Calculated properties

1. Ga2TeSe [P6_3mc, #186], 2D form, 4 layers thick: r²SCAN+D3(BJ) computed minimum direct band gap 0.659 eV; vs observed: GaTe0.5Se0.5 (alloy, monoclinic, C2/m): band gap = 1.8 eV (nanostructure, photoluminescence)
2. Al2NP [P3m1]: HSE computed minimum direct band gap 0.285 eV